DFT results

[r2SCAN+D4] zinc monouranate (ZnUO4) in R-3m: mean atomic volume = 12 Å³ per atom
[r2SCAN] Cs2RbAgTe2 in Cmcm: mean atomic volume = 46 Å³ per atom
[r2SCAN] ScTh2TaO8 in P2: mean atomic volume = 13 Å³ per atom
[r2SCAN+D4] ferroelectric lithium metaniobate in R3c: mean atomic volume = 10 Å³ per atom; vs experimental value: volume = 10.63 Å³/atom (293 K, diffraction)
[r2SCAN+rVV10] SrAuTeF in P4/nmm: mean atomic volume = 22 Å³ per atom
[r2SCAN] RbOH in Cmc21: mean atomic volume = 16 Å³ per atom
[r2SCAN] CsRbAu2H4 in R-3m: mean atomic volume = 27 Å³ per atom
[r2SCAN] La2Y2Sn3Si in Amm2: mean atomic volume = 29 Å³ per atom
[PBEsol] Li2Cu2CoO5 in C2/m: mean atomic volume = 9 Å³ per atom
[r2SCAN+rVV10] Hg2AuTaF6 in P-31m: mean atomic volume = 15 Å³ per atom
[r2SCAN] Sr3CoN3 in P63/m: mean atomic volume = 19 Å³ per atom
[r2SCAN] silicon nitride imide (Si2N3H) in Cmc21: mean atomic volume = 10 Å³ per atom
[r2SCAN+rVV10] YAg2ScF12 in P-1: mean atomic volume = 14 Å³ per atom
[r2SCAN] YbHF in P-62m: mean atomic volume = 12 Å³ per atom
[r2SCAN+rVV10] CdSb8As in P3m1, no spin: mean atomic volume = 30 Å³ per atom
[r2SCAN] ThAs2 in P4/nmm: mean atomic volume = 24 Å³ per atom; vs experimental value: volume = 23.86 Å³/atom (diffraction)
[r2SCAN] Mg3Pd3Sn2Ge in Imm2: mean atomic volume = 20 Å³ per atom
[r2SCAN] CuIn2P5 in I-4: mean atomic volume = 21 Å³ per atom
[r2SCAN+D4] Hg3AlOF7 in Cm: mean atomic volume = 14 Å³ per atom
[r2SCAN] Sr2(CO3)(SO3) in Pm: mean atomic volume = 14 Å³ per atom
[HSE06] Ga11P9Se2S in I212121: mean atomic volume = 21 Å³ per atom
[r2SCAN+D4] Al2GeSe3Br2 in P-3m1: mean atomic volume = 28 Å³ per atom
[r2SCAN] NaMo6S8 in P-3: mean atomic volume = 17 Å³ per atom
[optB86b-vdW] BaTeO3 in R3c: mean atomic volume = 17 Å³ per atom; vs experimental value: BaTeO3 (P21/m): volume = 18.76 Å³/atom (diffraction)
[r2SCAN] Ti5Tc2C4 in I4/mmm: mean atomic volume = 12 Å³ per atom
[r2SCAN] Sc2TiPt3 in P4/mmm: mean atomic volume = 17 Å³ per atom
[r2SCAN+rVV10] Sb2TeI2O15 in R3c: mean atomic volume = 11 Å³ per atom
[PBEsol] Sr6PdCd2 in P-62m: mean atomic volume = 36 Å³ per atom
[r2SCAN] LaAlTeO6 in P312: mean atomic volume = 13 Å³ per atom
[r2SCAN+rVV10] RbCrI3 in C2/c: mean atomic volume = 38 Å³ per atom; vs experimental value: RbCrI3 (C2): volume = 37.65 Å³/atom (diffraction)
[r2SCAN] Li2AlSn4 in P4/mbm: mean atomic volume = 22 Å³ per atom
[r2SCAN] SrSnH6 in R-3m: mean atomic volume = 12 Å³ per atom